r2SCAN meta-GGA predicts that monoclinic TiWO5 (Pm) (at 5 GPa) has a computed electronic band gap of 1.65 eV. PBE+U predicts that cubic Eu2MgMoO6 (Fm-3m) has an average volume per atom of 12.6 Å^3/atom. DFT (PBE) gives monoclinic BaBiO3 (C2/m) (+2% biaxial strain in the (100) plane) (remark: doubtful: the gap is so narrow that the bands may be crossed or inverted) a computed electronic band gap of 0.03 eV. DFT (PBEsol) gives rhombohedral InGa2AlSb4 (R3m) (+1.5% biaxial strain in the (0001) plane) an average volume per atom of 30.9 Å^3/atom. HSE06@PBE gives high-temperature tetragonal niobium oxyphosphate (+6.75% shear strain between [001] and [100]) a computed electronic band gap of 5.32 eV. DFT (PBE) gives rhombohedral perovskite potassium niobate (-1% uniaxial strain along [0001]) an a of 5.745 Å, a lattice parameter c of 6.989 Å, a crystal density of 4.489 g/cm³, an average nearest-neighbour interatomic distance of 2.071 Å, a shortest center-to-vertex distance in the Nb coordination polyhedron of 1.896 Å and a d_max from Nb to its first coordination shell of 1.896 Å. In the lab, unstrained KNbO3 (perovskite type) shows a density of 4.62 g/cm³ (X-ray cell volume). DFT (PBE) predicts that diamond-cubic germanium (at 8 GPa) has a computed smallest valence-to-conduction band gap at the same k-point of 0.471 eV. DFT (PBEsol) predicts that TiWSi4 (Amm2) (+2% uniaxial strain along [100]) has an a of 3.951 Å, a unit cell dimension b of 3.319 Å, a lattice parameter c of 12.69 Å, a crystal density of 6.866 g/cm³, an average nearest-neighbour interatomic distance of 2.569 Å and a shortest center-to-vertex distance in the Ti coordination polyhedron of 2.629 Å. r2SCAN meta-GGA predicts that Li2MgZrO4 (I-4m2) (+1.6% uniaxial strain along [001], other dimensions held) has an energy difference ΔE with respect to the unstrained lattice of 0.906 meV atom⁻¹ and a uniaxial tensile stress (negative in compression) of 1.780 GPa. DFT (PBEsol) gives monoclinic HfTi3O8 (Cm) (+2% biaxial strain in the (100) plane) an average volume per atom of 12.6 Å^3/atom. PET-OMat-S (machine-learned potential) gives GeSi2N4 (Pm) (-2% biaxial strain in the (100) plane) an energy difference ΔE with respect to the unstrained lattice of 11.92 meV atom⁻¹ and a half-trace of the in-plane stress tensor (compression negative) of -8.613 GPa. r2SCAN meta-GGA gives tetragonal BaSnHfZrO6 (I-4) (remark: doubtful) an electron effective mass of 0.48 m0. r2SCAN meta-GGA predicts that monoclinic Y2ScInN4 (P2/m) has a harmonic mean of the directional hole effective masses of 0.452 m0. r2SCAN meta-GGA gives tetragonal HgZn3S4 (P-4m2) (-1.2% biaxial strain in the (001) plane) an average volume per atom of 20.8 Å^3/atom. SevenNet-l3i5 (machine-learned potential) predicts that VNiP (F-43m) (+1.2% shear strain between [001] and [110]) has an energy difference ΔE with respect to the unstrained lattice of -0.069 meV atom⁻¹ and a shear stress of -0.125 GPa. PBE+D3(BJ) gives rhombohedral gallium telluride (GaTe) (R3m) a minimum optical phonon frequency ω_min at the Γ point (imaginary modes negative) of 44.48 1/cm. EAM (force field) gives tetragonal CoPd2Fe (P4/mmm) an average volume per atom of 13.3 Å^3/atom. DFT (PBE) gives NbTaAl4 (Imma) a crystal density of 6.498 g/cm³, an average nearest-neighbour interatomic distance of 2.709 Å, an a of 3.934 Å, a unit cell dimension b of 3.966 Å, a lattice parameter c of 25.01 Å and an average distance from the Nb site to its 12 nearest neighbors of 2.877 Å. r2SCAN meta-GGA predicts that rhombohedral NbV2MoS6 (R3) (+1.5% biaxial strain in the (0001) plane) (remark: doubtful: it relaxed to a cell whose proportions differ from the given one's by over 8%) has an average volume per atom of 17.6 Å^3/atom. EAM (force field) gives tetragonal Ti2WAl9 (P4/mmm) (-0.8% uniaxial strain along [001]) an average volume per atom of 16.8 Å^3/atom. DFT (PBE) gives orthorhombic WFeCo2P2 (Pmc21) a total magnetic moment per atom of 0.45 μB/atom. DFT (PBE) gives orthorhombic Ca2Fe7AsP3 (Pmn21) an average volume per atom of 14.4 Å^3/atom. DFT (PBE) gives BaCuCoAs2 (F222) a computed electronic band gap of 0.00 eV. r2SCAN meta-GGA predicts that brannerite-type zinc metavanadate (C2/m) has a shortest center-to-vertex distance in the V coordination polyhedron of 1.671 Å and a d_max from V to its first coordination shell of 1.844 Å. r2SCAN meta-GGA predicts that cubic HfNbC2 (Fd-3m) (remark: doubtful: it includes the strain energy of another functional's geometry) has an E − E(R-3m ordering) of -0.617 meV atom⁻¹. DFT (PBEsol) predicts that cubic RuNi2Sn (Fm-3m) has a D(E) averaged from about 0.2 eV below to about 0.2 eV above E_F of 1.385 states/eV per atom and a mean magnitude of the group velocity on the Fermi surface of 1.518 10⁵ m/s. DFT (PBEsol) predicts that trigonal GePbCSn (P3m1) has a D(E) averaged from about 0.2 eV below to about 0.2 eV above E_F of 0.504 states/eV per atom and a mean magnitude of the group velocity on the Fermi surface of 6.682 10⁵ m/s. DFT (PBEsol) predicts that monoclinic La2TaSbO8 (Cm) has a computed smallest valence-to-conduction band gap at the same k-point of 3.491 eV. r2SCAN meta-GGA predicts that SnHfSiO6 (P1) (on the lattice of GeHfSiO6) has a computed electronic band gap of 3.98 eV. DFT (PBE) predicts that hexagonal TmMn3Cd2 (P6/mmm) has a formation energy per atom of 0.16 eV/atom. r2SCAN meta-GGA gives zinc-blende cadmium selenide (F-43m) an average volume per atom of 28.7 Å^3/atom. As measured, CdSe (P63mc) has a volume of 28.05 Å³/atom (diffraction). GFN1-xTB (tight binding) gives body-centered cubic niobium (+0.75% biaxial strain in the (001) plane) an energy difference ΔE with respect to the unstrained lattice of 1.019 meV atom⁻¹ and a half-trace of the in-plane stress tensor (compression negative) of 1.006 GPa.